crystal	space group	case	experiment	theory	remark	result
Cd5HgSe6	P31m, trigonal	-	-	Stillinger-Weber (force field)	-	isotropic shear modulus μ (Hill approximation) 28.92 GPa; Hill-averaged Young's modulus 73.46 GPa; CdSe–HgSe mixing energy (P63mc endmembers as reference) 0.043 meV per atom; Poisson's ratio (Voigt–Reuss–Hill average) 0.270; longitudinal wave velocity of the polycrystalline aggregate 3.859 km s⁻¹; polycrystalline shear wave velocity 2.166 km s⁻¹
AgCo (11-20)	P3m1, trigonal	4.0 Å thin film	-	HSE06	doubtful: the cells may be in different spin or electronic states, so their differences needn't come from the stated change	magnetic moment 1.1 Bohr magnetons per atom
Hf4Sb2VZr2	Amm2, orthorhombic	-	-	r2SCAN	-	average volume per atom 21 A^3/atom
AlCa2Cu4Zn3	P-4m2, tetragonal	neutral zinc vacancy defect (5-fold site), 30-atom supercell, referenced to the pure elements	-	WC	doubtful: it includes the strain energy of another functional's geometry	defect formation energy 1.3 eV
MgZnAg4Si2S8	Amm2	-	-	LDA	doubtful	reciprocal of the direction-averaged inverse hole effective mass 1.018 m_e
TeSe3O	P1	I substituting for Se (site 4 of 6), 1 in 18	-	r²SCAN+rVV10	-	energy of substitution 0.2 eV
Ba3LaO9Y3	R3, rhombohedral	-	-	HSE06	doubtful: the cells may differ in a second way, such as a distortion that only some of them made, so their differences needn't come from the stated change	calculated VBM–CBM gap 5.1 eV
Cu2ZnGeTe4	I-4	Nb substituting for Ge, 1 in 4	-	PBEsol	doubtful: the moment doesn't fit the electron count, so bands are partly filled on this k-mesh	net spin magnetisation per cell 0.704 μB; largest local magnetic moment (spin contribution) 0.527 μB
Te (0001)	P3121, trigonal	7.9 Å thin film	-	PET-OMAD-S (machine-learned potential)	doubtful	surface formation energy 0.6 J/m2
MgPt8	I4/mmm, tetragonal	-	-	PBEsol	-	DOS within ~0.2 eV of EF 0.943 states/eV per atom; isotropic shear modulus μ (Hill approximation) 94.43 GPa; Hill-averaged Young's modulus 252.1 GPa; elastic tensor component C11 397.2 GPa; elastic tensor component C12 156.3 GPa; elastic tensor component C13 209.5 GPa
ordered Sn0.25Ge0.75Te	Pm, monoclinic	neutral tin antisite on the tellurium site (site 4 of 4), 32-atom supercell, referenced to the pure elements	-	rev-vdW-DF2	doubtful: it includes the strain energy of another functional's geometry	defect formation energy 1.2 eV
B3Br2ClO9Sn6	R3, rhombohedral	-	-	r2SCAN	-	reciprocal of the direction-averaged inverse hole effective mass 1.022 m_e; Sn2BO3Br–Sn2BO3Cl mixing energy (P321 endmembers as reference) 1.764 meV per atom
ScCoGe	-	(10-10) film, about 11 Å thick (on the ordered crystal's own axes), with Ti for the outermost Sc	-	r2SCAN	-	DOS within ~0.2 eV of EF 0.632 states/eV per atom; spin polarization near the Fermi level -26.13 %; largest local magnetic moment (spin contribution) 1.800 μB
CsCl-type RhZn (110)	-	14.7 Å thin film	-	r2SCAN	doubtful: the k-mesh, or the interpolation on it, may be too coarse	DOS within ~0.2 eV of EF 0.650 states/eV per atom
C3N3V2Zr4	P3m1, trigonal	molybdenum-for-vanadium substitution (next to 6 N), substituted fraction x = 1/6	-	OFR2	doubtful: it includes the strain energy of another functional's geometry	energy of substitution 1.1 eV
BaCo4P4Y (101)	P4/mmm, tetragonal	10.6 Å thin film	-	HISS	-	DOS within ~0.2 eV of EF 0.218 states/eV per atom
As2Bi3Ca3PS2Se	P1, triclinic	-	-	GLLB-SC	-	me* 0.53 m_e
Sb5Sc8Sn	I-4, tetragonal	neutral argon interstitial, 28 atoms/cell	-	r2SCAN	-	maximum atomic displacement in the host lattice 0.269 Å
MgRh3B	C2	Zn substituting for Mg, 1 in 6	-	PBEsol	-	DOS within ~0.4 eV of EF 0.641 states/eV per atom
Ba4Bi5Sn2	P2/m, monoclinic	-	-	AM05	doubtful: it includes the strain energy of another functional's geometry	formation enthalpy -0.7 eV per atom
ordered CdS0.4Se0.6	C2, monoclinic	-	-	r2SCAN	-	average volume per atom 27 A^3/atom
NbO8Sc2Ta	Immm, orthorhombic	-	-	PBEsol	doubtful: the cell and its end members may not have kept one structure	ScTaO4–ScNbO4 mixing energy (Cmmm endmembers as reference) 0.151 meV per atom
C6NbSc3Ta2 (010)	C2/m, monoclinic	14.3 Å thin film	-	MS-PBEl	-	work function Φ 3.5 eV
CuNb5 (101)	P4/mmm, tetragonal	12.4 Å thin film	-	HSE06	-	DOS within ~0.2 eV of EF 0.735 states/eV per atom
GeIrZn2	P63/mmc, hexagonal	-	-	HISS	-	calculated VBM–CBM gap 0.0 eV
AuCuIn (001)	I4/mmm, tetragonal	13.6 Å thin film	-	HSE06	doubtful: it includes the strain energy of another functional's geometry	surface formation energy 0.7 J/m2
moncheite (PtTe2)	-	boron-for-platinum substitution, substituted fraction x = 1/18	-	r2SCAN	-	energy of substitution 3.1 eV
Al3AsPSb	C222, orthorhombic	neutral antimony vacancy defect (site 2 of 2), 72-atom supercell, referenced to the pure elements	-	LDA	doubtful: it includes the strain energy of another functional's geometry	defect formation energy 2.2 eV
Sn2Ge3Te5	Cm	-	-	HSE06	-	calculated lowest direct bandgap 0.507 eV
Cd4HgS2Te2Se	Cm	-	-	PET-OMAD-S (machine-learned potential)	-	isotropic shear modulus μ (Hill approximation) 14.30 GPa; Hill-averaged Young's modulus 39.07 GPa; largest normal-mode wavenumber at the simulation cell's Brillouin-zone center 281.9 1/cm; Cd4HgS2Se3–Cd4HgS2Te3 mixing energy (Cm endmembers as reference) 0.018 meV per atom; Poisson's ratio (Voigt–Reuss–Hill average) 0.366; longitudinal wave velocity of the polycrystalline aggregate 3.356 km s⁻¹
Al5Ba4GaSr	P-6m2, hexagonal	-	-	TM	-	DOS within ~0.4 eV of EF 0.663 states/eV per atom
MgO3Zn2	I4/mmm, tetragonal	aluminum-for-zinc substitution, doped with 10% aluminum	MgO3Zn2 (alloy, P63mc): band gap 3.99 eV (film, optical transmission)	HSE06	-	calculated maximum gap around the Fermi energy 2.929 eV; calculated HOMO-LUMO gap 0.000 eV